Simulation summary

HSE06 on r2SCAN+rVV10 geometries run on wurtzite ZnO containing 50 at.% magnesium relative to total cations, (0001) layer, -1% biaxial strain, one quasi-random Zn₂₄Mg₂₄O₄₈ structure, lowest polarization-inversion path found with no constraint on the path, 48 formula units finished: calculated VBM–CBM gap (at the transition state) = 3.7 eV
r²SCAN run on hcp Ru twin boundary with twin plane (415̄2) (remark: this method missed its lab check) finished: GB energy = 2.119 J/m², excess volume per unit area = 0.35 Å
r2SCAN+rVV10 with HSE06 band edges + a hydrogenic model with r2SCAN's band mass run on indium monoantimonide-I, Na interstitial defect (Naᵢ), at the chemical-potential limit giving the lowest formation energy, Δμ(Na) = -0.75 eV (elemental reference) (remark: an unsure finite-size correction; a lower state may be missing; not checked against measurements) finished: defect formation energy of the 0 charge state for EF at the valence band edge = 0.23 eV
PBEsol on HSE06 geometries run on c-diindium trioxide, N–Si complex (N_{O}–Si_{In}), charge +1, spin 1/2, on the In site with 6 O at a mean 2.19 Å, about C1 symmetry, nucleus: In with 1 N at 2.12 Å and 4 O at 2.17 to 2.22 Å, 2.12 Å from the atom with the most spin (remark: this charge is never the stable one; the isotropic part lacks core polarization) finished: isotropic hyperfine coupling constant a_iso for ¹¹⁵In = -263 MHz, axial component of the ¹¹⁵In hyperfine tensor, (A∥ − a_iso)/2 = -2.35 MHz
r²SCAN run on GaAs (F-43m) at a substitutional Te doping level of 6.9×10²⁰ cm⁻³ (As-site dopant fraction x = 3.12%), non-SOC calculation, ordered array of neutral impurities, host at its undoped r2SCAN lattice constants (remark: not checked against measurements) finished: VBM shift upon doping, with host-core alignment = -0.054 eV, spectral weight PKm(k) of the valence band edge state = 99 %, percentage contribution of tellurium to the valence band maximum (VBM) = 2.9 %, EC(doped) − EC(undoped) with the host cores aligned = -0.026 eV, conduction-band-edge spectral weight after doping = 98 %, fraction of the conduction band edge state on tellurium = 0.7 %
RPBE run on full-Heusler ScPd₂Sn finished: a = 6.650 Å [lab value: a = 6.502 Å (polycrystal, powder X-ray diffraction)]
r2SCAN on r2SCAN+rVV10 geometries run on Ir(111) with one fcc-bound O atom per four top-layer Ir atoms (2×2 periodicity), surface Ir atom (bonded to O and 9 Ir, and to Zr of the adsorbate; 1.3 Å below the adsorbate-free surface's top heavy atom) beside intact adsorbed Zr(NMe2)4, surface concentration Γ = 0.98 nm⁻² finished: Bader effective charge of iridium in the ground state = -0.04 e, QTAIM charge of Ir in the presence of the core hole, including the hole's charge = -0.18 e
RPBE on rescaled rev-vdW-DF2 geometries run on O in place of one Co atom 0.9 Å below the Co/Si-terminated CoSi(100) surface, O relaxes off the site (remark: the same calculation in rev-vdW-DF2 missed its lab check on pure metals) finished: seg. energy (ref. like site at depth 4.3 Å, negative favors this site) = -2.53 eV